Simulation summary

compound & symmetry & case & method & remark & result & measured \\
\hline
ordered Cs0.5K2.5As & P3m1 & - & PET-OMAD-S (machine-learned potential) & - & E_form -0.32 eV/atom & - \\
LiO2Br & P4_2/ncm & (001) biaxial strain, ε = -1.2% & r²SCAN+D3(BJ) & - & E(ε) − E(0) 0.779 meV atom⁻¹; average in-plane stress (tensile positive) -0.640 GPa & - \\
Hf2RuAl3 & P6_3/mmc & uniaxial strain ∥ [11-20]: +3.6% & GGA-PBEsol & - & computed electronic band gap 0.00 eV & - \\
pyrite-type titanium dioxide & - & - & GGA-PBEsol & - & harmonic mean of the directional hole effective masses 0.741 m_0; median optical excitation energy 3.894 eV & TiO2 (anatase, I41/amd): hole mass = 0.8 m_e \\
Mg2La2Sb2N & I4/mmm & - & HSE & - & single-crystal elastic constant C33 138.3 GPa; single-crystal elastic constant C44 29.01 GPa; ν_VRH 0.232; polycrystalline P-wave velocity 4.556 km/s; transverse elastic wave velocity in the polycrystal 2.691 km/s; θD from elastic constants 308.0 K & - \\
K2NiF4-type distrontium ruthenate & - & - & OFR2 & - & volume 13.4 Å³ per atom & volume = 13.63 Å³/atom (295 K, diffraction) \\
Mg2Zn2S3Te & R3m & - & MACE-MPA-0+D3(BJ) (machine-learned potential) & - & E_form -0.93 eV/atom & - \\
HfMn2As2 & I4/mmm & cell parameters taken from HfMn2P2 & r²SCAN+SOC & - & N(E) within ~0.2 eV of EF 0.643 states/eV per atom & - \\
LiScRhSb & F-43m & - & GGA-PBEsol & - & harmonic mean of the directional hole effective masses 0.376 m_0; polycrystalline shear modulus in the Voigt-Reuss-Hill approximation 61.98 GPa; aggregate Young's modulus Y (VRH) 158.4 GPa; single-crystal elastic constant C11 169.8 GPa; single-crystal elastic constant C12 93.61 GPa & - \\
SnSe (tin selenide) & P6_3mc & - & r²SCAN & - & E_form -0.27 eV/atom & SnSe (Pnma): formation enthalpy = -88.7 kJ/mol, or -0.46 eV/atom (298.15 K) \\
Co5Al & P4/mmm & - & BEEF-vdW & doubtful: it includes the strain energy of another functional's geometry & E_form -0.08 eV/atom & - \\
Ni2CuSe6 & C2/m & - & DFT-LDA & doubtful: it includes the strain energy of another functional's geometry & E_form -0.19 eV/atom & - \\
HfTeSe4 & P2/m & - & rVV10 & - & E_form -0.61 eV/atom & - \\
LaCoIn6 & P4/mmm & - & rev-vdW-DF2 & - & volume 24.3 Å³ per atom & - \\
La2GeI2 & R-3m & under 8 GPa pressure & rev-vdW-DF2 & - & volume strain εV -16.51 % & - \\
CaNi5AlGa & Cmcm & - & PET-OMat-S (machine-learned potential) & without LO-TO splitting & maximum zone-center phonon frequency (no LO-TO splitting) 361 cm⁻¹ & - \\
Zr2VTe4 & P-1 & - & PET-OMat-S (machine-learned potential) & - & polycrystalline shear modulus in the Voigt-Reuss-Hill approximation 31.92 GPa; aggregate Young's modulus Y (VRH) 80.63 GPa; max. Γ phonon freq. (computed cell) 213.1 cm⁻¹; ν_VRH 0.263; polycrystalline P-wave velocity 3.832 km/s; transverse elastic wave velocity in the polycrystal 2.173 km/s & - \\
cubic Laves phase ZrCo2 & - & - & r²SCAN & - & N(E) within ~0.2 eV of EF 1.217 states/eV per atom & - \\
V4TiC5 & R-3m & -1% biaxial strain in the (0001) plane & GGA-PBEsol & - & volume 8.8 Å³ per atom & - \\
Cs2CdGeTe4 & I-42m & - & SCAN & doubtful: it includes the strain energy of another functional's geometry & E_form -0.70 eV/atom & - \\
GaInPAs & Pmm2 & at 0.5 GPa & HSE & - & computed smallest valence-to-conduction band gap at the same k-point 1.172 eV & - \\
LaHfBiO6 & P312 & - & r²SCAN & - & volume 15.1 Å³ per atom & - \\
TaNb2MoCo8 & P3m1 & under 5 GPa pressure & HISS & doubtful: the cell isn't fully relaxed & magnetic moment 1.63 μB/atom & - \\
CdGeTeO6 & P-31m & - & r²SCAN+D3(BJ) & - & a 5.163 Å; c 9.657 Å; density ρ 6.089 g/cm3; average nearest-neighbour interatomic distance 1.953 Å; minimum first-shell coordination distance d_min of Ge 1.911 Å; longest Ge bond length in the first coordination shell 1.911 Å & - \\
RuCuZn2 & R-3m & - & PET-OMAD-S (machine-learned potential) & - & θD from elastic constants 340.7 K & - \\
Xe (xenon) & P6_3/mmc & - & GW (G0W0 from r²SCAN) & - & computed electronic band gap 9.79 eV & Xe (solid, Fm-3m): band gap = 9.3 eV (55 K) \\
SrAg2Pb2 & P4/nmm & cell parameters taken from SrAg2Sn2 & OFR2 & doubtful & N(E) within ~0.2 eV of EF 0.474 states/eV per atom & - \\
LiMoPO & Pmma & -1.2% biaxial strain in the (100) plane & r²SCAN & - & N(E) within ~0.2 eV of EF 0.580 states/eV per atom; E(ε) − E(0) 2.780 meV atom⁻¹; average in-plane stress (tensile positive) -2.254 GPa & - \\
Mo2B (dimolybdenum boride) & P-31m & - & r²SCAN & - & volume 13.1 Å³ per atom & Mo2B (I4/mcm): volume = 12.15 Å³/atom (diffraction) \\
In2Al5Sb6As & R3m & - & DFT-LDA & doubtful: it includes the strain energy of another functional's geometry & E_form -0.13 eV/atom & - \\
In5P2AsSb2 & I-4m2 & - & r²SCAN & - & polycrystalline shear modulus in the Voigt-Reuss-Hill approximation 27.21 GPa; aggregate Young's modulus Y (VRH) 69.98 GPa; single-crystal elastic constant C11 96.84 GPa; single-crystal elastic constant C12 24.98 GPa; single-crystal elastic constant C13 42.30 GPa; single-crystal elastic constant C33 77.34 GPa & - \\
Hf4ZrS6Se4 & P3m1 & - & HLE16 & - & computed smallest valence-to-conduction band gap at the same k-point 1.392 eV & - \\